Simulation summary

DFT (PBE) run on RhPd2 in No. 12 finished: density of electronic states g(E) within roughly 0.2 eV on either side of the Fermi level = 2.052 states/eV per atom
rev-vdW-DF2 run on PtBrCl in No. 9, (010) biaxial strain, ε = +1.5% finished: longest Br bond length in the first coordination shell = 2.441 Å, strain along the (010) plane normal = -1.097 %
DFT (PBE) run on LaRu3Si2 in No. 191, uniaxial strain ∥ [0001]: -3% (remark: doubtful) finished: strain energy = 1.728 meV per atom
DFT (PBEsol) run on Ca2BiTaO6 in P4/mmm, on the lattice of Sr2BiTaO6 finished: density of electronic states g(E) within roughly 0.2 eV on either side of the Fermi level = 0.103 states/eV per atom
DFT (PBE) run on HfCr6Ga6 in No. 71 finished: total magnetic moment per atom = 0.00 μ_B/atom
DFT (r2SCAN) run on Ni3Ga in No. 221 finished: density of electronic states g(E) within roughly 0.2 eV on either side of the Fermi level = 0.597 states/eV per atom, ⟨v_F⟩ = 3.074 10⁵ m/s, electron spin polarization in an energy window around E_F = -61.56 %, maximum local spin moment = 0.349 μ_B
DFT (PBE) run on cementite (Fe3C) in Pnma finished: volume per atom = 9.6 A^3/atom [measured: volume = 9.66 Å³/atom (60 K, diffraction)]
DFT (r2SCAN) run on RbK5Br6 in C2/m finished: direction-averaged hole mass m_h (harmonic mean) = 1.338 m_e